formula  space group  system  functional  remark  result  experiment
PdCu3InBi  #187  -  LAK  -  average DOS within approximately ±0.2 eV of the Fermi level 0.321 states/eV per atom  -
Mg2PBr  R3m  on the lattice of Mg2AsBr  PBE+D3(BJ)  -  mean distance to the closest neighbouring atom 2.517 Å; mean P-site bond distance (CN = 4) 2.491 Å  -
Sr4Bi2O  #139  -  SevenNet-0 (machine-learned potential)  -  elastic stiffness constant C44 9.58 GPa; VRH Poisson's ratio 0.331; longitudinal wave velocity of the polycrystalline aggregate 3.017 km/s; aggregate shear-wave velocity V_S 1.517 km/s; Debye temperature derived from elastic moduli 159.2 K  -
BaSrZr2O6  #38  sheared by +2.25% between the [100] and [010] axes  MACE-MPA-0 (machine-learned potential)  -  strain energy 1.728 meV atom⁻¹; τ 1.627 GPa  -
CoPdSi2  #4  -  r2SCAN+rVV10  -  average DOS within approximately ±0.2 eV of the Fermi level 0.415 states/eV per atom  -
Mg2ScGa3O8  #8  -  MACE-MPA-0+D3(BJ) (machine-learned potential)  without LO-TO splitting  maximum zone-center phonon frequency (no LO-TO splitting) 681 cm^-1  -
rubidium niobate  #99  -  DFT (PBEsol)  -  bulk modulus 59 GPa  -
MoN  P63/mmc  +2% biaxial strain in the (0001) plane  MACE-MPA-0 (machine-learned potential)  -  volume per atom 10.2 Å^3/atom  unstrained MoN (P63mc): volume 10.01 Å³/atom (diffraction)
CsCl-type caesium auride  -  -  DFT (PBEsol)  -  volume per atom 36.3 Å^3/atom  volume 38.71 Å³/atom (diffraction)
InGaAlSb3  #9  -  r2SCAN meta-GGA  -  theoretical density 5.141 g/cm³; mean distance to the closest neighbouring atom 2.687 Å; a-axis length 7.694 Å; lattice constant b 13.35 Å; c-axis length 7.685 Å; angle β between the conventional lattice vectors a and c 109.2 °  -
hcp Rh  P63/mmc  +2.4% uniaxial strain along [11-20], other dimensions held  MEAM (force field)  -  strain energy 11.43 meV atom⁻¹; uniaxial stress (tension positive) 10.70 GPa  -
Li2NbAsO6  #148  -  SevenNet-l3i5 (machine-learned potential)  without LO-TO splitting  maximum zone-center phonon frequency (no LO-TO splitting) 821 cm^-1  -
In2GaAsSb2  Imm2  +2.25% uniaxial strain along [010]  DFT (PBE)  -  a-axis length 4.481 Å; lattice constant b 13.80 Å; c-axis length 6.261 Å; theoretical density 5.300 g/cm³; mean distance to the closest neighbouring atom 2.670 Å; minimum first-shell distance around Sb 2.707 Å  -
Y2ScAsN4  #25  -  DFT (PBE)  doubtful: the gap is so narrow that the bands may be inverted  harmonic average of the effective mass of holes over crystal directions 0.212 m0  -
GeSi3  P-4m2  -4.5% biaxial strain in the (001) plane, other dimensions held  DFT (PBEsol)  -  mean distance to the closest neighbouring atom 2.300 Å; minimum first-shell distance around Si 2.291 Å; maximum first-shell Si–neighbour separation r_max 2.328 Å  -
HfTiSe4  #115  4 GPa  PET-OMAD-S (machine-learned potential)  -  volume per atom 20.9 Å^3/atom  -
Ga3AlAs4  #25  -  DFT (PBEsol)  -  formation enthalpy -0.34 eV per atom  -
ZrTiVN3  #156  -0.8% uniaxial strain parallel to [1-100]  DFT (PBE)  -  average DOS within approximately ±0.2 eV of the Fermi level 0.515 states/eV per atom  -
Mg2LaNbO6  #12  -  DFT (PBE)  -  CBM effective mass 0.72 m0  -
Cu2RhPt  #156  -  optB88-vdW  -  magnetic moment per atom 0.10 μ_B/atom  -
β-bismuth(I) iodide  #12  biaxial ε_∥ = +3.6%, (100) plane  r2SCAN+D3(BJ)  -  CBM effective mass 0.18 m0  BiI (C2/m): electron mass 0.15 m_e (2.6e+18 carriers per cm³, in the basal plane, Shubnikov-de Haas cyclotron mass)
In7AlN6Sb2  Pm  -  BLYP  -  average DOS within approximately ±0.4 eV of the Fermi level 0.158 states/eV per atom  -
SbFeO3  #160  -  DFT (PBE)  -  CBM effective mass 3.16 m0  -
La4Sb3  I-43d  -1.6% uniaxial strain along [111]  DFT (PBE)  -  average DOS within approximately ±0.4 eV of the Fermi level 0.951 states/eV per atom; strain energy 1.564 meV atom⁻¹; uniaxial stress (tension positive) -0.963 GPa  -
magnesium tin nitride  #156  12 GPa  DFT (PBEsol)  -  lowest Γ-point phonon frequency excluding acoustic modes (imaginary reported as negative) 117.2 cm^-1  -
Au2In2Bi  #156  -  PET-OMat-S (machine-learned potential)  without LO-TO splitting  maximum zone-center phonon frequency (no LO-TO splitting) 127 cm^-1  -
Mn2AlAs3  #187  6 GPa  DFT (PBEsol)  -  computed E_g 0.00 eV  -
Pb2SnTiO6  #99  12 GPa  HSE06 hybrid DFT  -  computed smallest valence-to-conduction band gap at the same k-point 3.096 eV  -
Pd3Ag3Sn2  #25  -  DFT (PBEsol)  -  average DOS within approximately ±0.2 eV of the Fermi level 0.411 states/eV per atom  -
HfSnTe3S  #6  sheared by +4.5% between the [010] and [100] axes  rev-vdW-DF2  doubtful  average DOS within approximately ±0.2 eV of the Fermi level 0.222 states/eV per atom  -
Bi2ScAlO6  #123  -  DFT (PBE)  -  volume per atom 12.2 Å^3/atom  -
AsGaSe2Te  #160  -  PET-OMat-S (machine-learned potential)  doubtful: it includes the strain energy of another functional's geometry  formation enthalpy -0.14 eV per atom  -